DFT results

formula; space group; theory; result; expt.
SrCaCuGeSi2; No. 69; DFT-r2SCAN; average interband ε₂ between 800 and 2500 nm 13; -
La2RhAuZn; P21/m; DFT-r2SCAN; total DOS at the Fermi energy calculated with SOC 0.58 per eV per atom; -
Au14InSn; P4/mmm; DFT-r2SCAN; "real part of the dielectric function at 633 nm -12; imaginary relative permittivity (2nk) at 633 nm 8.5"; -
Ba3ScIr2O9; No. 164; DFT-r2SCAN; "5p-projected electron count per Ba site in the occupied bands 5.9; E_F-referenced center of mass of the occupied Ba 5p partial DOS -11.87 eV; 3d-projected electron count per Sc site in the occupied bands 1.3; E_F-referenced center of mass of the occupied Sc 3d partial DOS -4.14 eV; 5d-projected electron count per Ir site in the occupied bands 6.5; E_F-referenced center of mass of the occupied Ir 5d partial DOS -4.38 eV"; -
Mg6PtCu2; No. 71; DFT-r2SCAN; "total DOS at the Fermi energy calculated with SOC 0.37 per eV per atom; binding energy per atom relative to free atoms (SOC included) 2.84 eV per atom"; -
V2IrC; No. 194; DFT-r2SCAN; "intraband plasma frequency 4.62 eV; Fermi velocity v_F (rms) 3.83 ×10⁵ m/s; interconnect figure of merit ρλ 9.93 ×10⁻¹⁶ Ω m²; minimum plasma energy ħω_p 3.75 eV; highest plasma frequency ω_p in any direction 4.99 eV; resistivity × MFP along the best axis 8.68 ×10⁻¹⁶ Ω m²"; -
Zn3WN4; Pmn21; GW (G₀W₀@r²SCAN); theoretical energy band gap 3.8 eV; band gap = 4.0 eV (powder, diffuse reflectance)
SrMg10Zn2; No. 69; DFT-r2SCAN; "volume-specific absorption cross-section σ_abs/V of a small sphere in H₂O (400–700 nm) 9.3 μm²/μm³; volume-specific absorption cross-section σ_abs/V of a small sphere in H₂O (700–1350 nm) 2.3 μm²/μm³"; -